Calculations on an oxygen-for-sulfur substitution (site 2 of 3) in Sc6SeS5 (space group C2/m, monoclinic) (1 in 20) with hybrid DFT (HSE06) (remark: doubtful: the cell isn't fully relaxed) yield an electronic density of states near the Fermi level (within about 0.4 eV) of 0.238 states/eV per atom.

Calculations on SrPdIn (space group Pnma, orthorhombic) with vdW-DF3-opt2 (remark: doubtful: it includes the strain energy of another functional's geometry) yield an E_f of -0.7 eV atom⁻¹.

Calculations on the (100) surface of TaNbSn (space group I4mm) (8.8 Å film) with DFT-PBEsol yield an E_vac − EF of 4.0 eV.

Calculations on RbKLi2Se2 (space group P4mm, tetragonal) with HSE12 yield a calculated largest Eg near the Fermi energy of 3.708 eV and a calculated ε(lowest unoccupied) − ε(highest occupied) of 3.708 eV.

Calculations on the (1 1 0) facet of AgAt (space group F-43m, cubic) (14.1 Å film) with HLE17 (remark: doubtful: the cells may differ in a second way, such as a distortion that only some of them made, so their differences needn't come from the stated change) yield a valence band maximum below the vacuum level of 7.2 eV.

Calculations on Ti2Pt2GeSi (space group R3m, rhombohedral) with HISS yield a bulk modulus B0 of 190 GPa.

Calculations on monoclinic ZnMoO4 with HISS yield a calculated largest Eg near the Fermi energy of 4.505 eV and a calculated ε(lowest unoccupied) − ε(highest occupied) of 4.505 eV. Measurements on it find a band gap of 3.22 eV (wolframite).

Calculations on orthorhombic LaTiO3 (space group Pnma, orthorhombic) with DFT (r2SCAN) yield a lattice parameter a of 5.593 Å, a cell length b of 7.902 Å and a c-axis lattice parameter of 5.558 Å. In experiments on LaTiO3 (Pnma), a = 5.644, b = 5.588, c = 7.901 Å (orthorhombic perovskite, GdFeO3-type, 8 K, Pbnm setting, high-resolution neutron powder diffraction, on the paper's own axes).

Calculations on Y4Zn3Ga (space group R-3m, rhombohedral) with hybrid DFT (HSE06) yield an electronic density of states near the Fermi level (within about 0.4 eV) of 0.579 states/eV per atom.

With DFT (LDA), we obtain for the (1 0 0) facet of Zn2NBr (space group Pna21, orthorhombic) (15.5 Å film) a calculated minimum direct band gap of 1.523 eV. Experimentally, bulk Zn2NBr (Pna21) has a band gap of 3.28 eV.

Calculations on a nickel-for-titanium substitution in n = 2 Ruddlesden–Popper Sr3Ti2O7 (1 in 4) with DFT (LDA) (remark: doubtful: it includes the strain energy of another functional's geometry) yield a substitution energy E_sub of 7.9 eV.

Calculations on NpN (space group Fm-3m, cubic) with hybrid DFT (HSE06) (remark: doubtful: the cells may be in different spin or electronic states, so their differences needn't come from the stated change) yield a magnetic moment per atom of 1.7 μ_B/atom. When it is measured, the saturation moment per atom is 0.7 μB (NaCl type).

Calculations on CsAuS (space group Cmcm, orthorhombic) with hybrid DFT (HSE06) yield an atomic volume of 35 Å3/atom.

With DFT-PBEsol, we obtain for Y3Ag2Ga (space group C2/m, monoclinic) a bulk modulus B0 of 75 GPa.

With DFT-PBEsol, we obtain for Cl substituting for Se (next to 1 Cd, 2 Pb and 3 Sn) in PbCdSn2Se4 (space group P2/m) (1 in 16) a substitution energy E_sub of -0.2 eV.

With DFT (r2SCAN), we obtain for a lead-for-silver substitution (4-fold site) in Ba2PdAg3Sb4 (space group P-4m2, tetragonal) (1 in 12) an electronic density of states near the Fermi level (within about 0.4 eV) of 0.417 states/eV per atom.

Calculations on a neutral Lu-on-Ra antisite in Ra2LuMoO6 (space group Fm-3m) (40-atom cell, from the pure elements) with DFT (r2SCAN) yield a formation energy of 2.2 eV.

With TM, we obtain for the (1 0 0) facet of TiPd2Sn (space group I4/mmm, tetragonal) (6.4 Å film) (remark: doubtful: it includes the strain energy of another functional's geometry) a surface energy γ of 1.9 J m-2.

With DFT-PBEsol, we obtain for MgMnIn4Se8 (space group R3m, rhombohedral) (remark: not the ground state) an electronic density of states near the Fermi level (within about 0.4 eV) of 0.156 states/eV per atom, a near-EF spin polarization of 52.62 % and a largest local magnetic moment (spin contribution) of 4.209 μB.

With DFT (r2SCAN), we obtain for a neutral vacancy on the tellurium sublattice in Ga2Se2Te (space group Cc, monoclinic) (40-atom cell, from the pure elements) (remark: doubtful: it includes the strain energy of another functional's geometry) a formation energy of 2.4 eV.

With DFT-PBEsol, we obtain for K4Ba4Hg4BiSb3 (space group P-43m, cubic) an electron effective mass of 0.18 mₑ.

Calculations on neutral antisite gallium on the phosphorus sublattice (site 1 of 3) in In3Ga2P5 (space group Imm2, orthorhombic) (30-atom cell) with CAM-B3LYP (remark: doubtful: the moment doesn't fit the electron count, so bands are partly filled on this k-mesh) yield a calculated largest Eg near the Fermi energy of 0.616 eV, a calculated ε(lowest unoccupied) − ε(highest occupied) of 0.000 eV, a M_tot per cell of 1 μB and a largest local magnetic moment (spin contribution) of 0.126 μB.

With PET-OMat-S (machine-learned potential), we obtain for TiFeH (space group Pmma, orthorhombic) a bulk modulus B0 of 163 GPa.

With hybrid DFT (HSE06), we obtain for the (0 1 0) facet of CrPt5 (space group Cmmm, orthorhombic) (11.7 Å film) a calculated Eg of 0.0 eV.